Computed values

## chalcopyrite ZnGeAs2 (space group I-42d)
HSEsol results
theoretical widest gap in the density of states around EF: 0.939 eV
theoretical energy of the lowest unoccupied state relative to the highest occupied state: 0.939 eV
measured: band gap 1.15 eV

## Sc₂Hf₃Zr₃N₈ (space group Fmmm)
LAK results
density of states N(E) averaged over approximately EF ± 0.4 eV: 0.282 states/eV per atom

## TiAlN (space group I-4m2), (100) surface, 6.2 Å film
DFT (r2SCAN) results
density of states N(E) averaged over approximately EF ± 0.2 eV: 0.434 states/eV per atom

## SrRhF₆ (space group R3̄m), (112̄0) face, 3.6 Å film
DFT (r2SCAN) results
surface energy γ: 0.2 J/m²

## Ti₄Fe (space group I4/m), (100) face, 10.6 Å film
vdW-DF-cx results
density of states N(E) averaged over approximately EF ± 0.2 eV: 1.326 states/eV per atom

## rhombohedral lanthanum aluminate
hybrid DFT (HSE06) results
theoretical widest gap in the density of states around EF: 5.332 eV
theoretical energy of the lowest unoccupied state relative to the highest occupied state: 5.332 eV
measured: band gap 5.6 eV (perovskite)

## Hf3SnS4Se4 (space group P3m1), Sb substituting for S (site 2 of 4), 1 in 12
r2SCAN+D3(BJ) results
substitution energy E_sub: 3.6 eV

## MnAlSi (space group I4mm), (110) face, 4.2 Å film
DFT (r2SCAN) results
magnetic moment: 0.7 μB/atom

## ZrTaAg (space group P4/nmm), (100) face, 8.5 Å film
TASK results
density of states N(E) averaged over approximately EF ± 0.2 eV: 0.796 states/eV per atom

## SnGe₅ (space group P3m1), neutral Ge vacancy (site 3 of 10), 48-atom cell
DFT (r2SCAN) results
largest displacement of a host atom: 2.358 angstrom

## orthorhombic dicobalt silicide, Cu incorporated on the Si sublattice, 1 in 8
DFT (r2SCAN) results
substitution energy E_sub: 2.3 eV

## Bi2Pd (space group Fm-3m), neutral Pd-on-Bi antisite, 24-atom cell
SCAN results
density of states N(E) averaged over approximately EF ± 0.4 eV: 0.459 states/eV per atom